First-principles data

formula & symmetry & system & functional & volume [Å³ per atom] & experiment \\
\hline
bismuth oxytelluride (Bi$_{2}$O$_{2}$Te) & No. 139 & - & DFT-PBE & 21.2 & - \\
ScSr$_{2}$TaO$_{6}$ & No. 25 & +0.5% uniaxial deformation along [100] & DFT-PBE & 13.7 & - \\
ZnGeTi$_{2}$O$_{6}$ & No. 146 & (0001) biaxial strain, ε = -2% & DFT-r2SCAN & 11.0 & - \\
lonsdaleite-type elemental tin & - & - & rSCAN & 35.2 & Sn (I41/amd): volume = 27.06 Å³/atom (298 K, diffraction) \\
rhombohedral germanium(II) telluride & - & under an applied pressure of 1.5 GPa & MACE-MPA-0 (machine-learned potential) & 27.2 & GeTe (Fm-3m) at ambient pressure: volume = 26.81 Å³/atom (diffraction) \\
Mn$_{2}$SbBi & No. 187 & - & PET-OMat-S (machine-learned potential) & 22.0 & - \\
Sb$_{4}$Se$_{3}$Te$_{3}$ & No. 6 & -3% uniaxial deformation along [100] & PET-OMAD-S+D3(BJ) (machine-learned potential) & 27.0 & - \\
Pb$_{2}$Sn$_{2}$S$_{2}$TeSe & No. 25 & - & DFT-PBE & 30.1 & - \\